First-principles data

Calculations on Al4SbPAs2 in #6 with DFT-r2SCAN yield a theoretical bandgap of 1.02 eV.

Calculations on the (10-11) surface of hcp Rh in P63/mmc (12.3 Å film) with DFT-PBE yield a theoretical bandgap of 0.00 eV. As measured, bulk Rh (phase not stated) has a band gap of 0 eV (a metal, no gap).

With rSCAN, we obtain for the Al3Ga2As5(100) surface in #119 (4.1 Å film) a theoretical bandgap of 2.07 eV.

Calculations on ScSbSe2Te in R3m with DFT-HSE06 yield a theoretical bandgap of 0.75 eV.

Calculations on a sheet of rhombohedral Sb2Te3 in R-3m (1 layer) with DFT-HSE06 yield a theoretical bandgap of 1.07 eV. In experiments on bulk Sb2Te3 (R-3m), the band gap is 0.28 eV.

With revPBE, we obtain for a (010)-oriented film of zirconium dioxide (about 8 Å thick, with Hf for the outermost Zr) a theoretical bandgap of 1.95 eV.

With optB88-vdW, we obtain for theta-aluminum oxide in #12 a theoretical bandgap of 4.51 eV. When Al2O3 (C2/m) is measured, the band gap is 7.4 eV (θ).

Calculations on the LiInO(110) surface in #123 (10.4 Å film) with DFT-PBE yield a theoretical bandgap of 0.00 eV.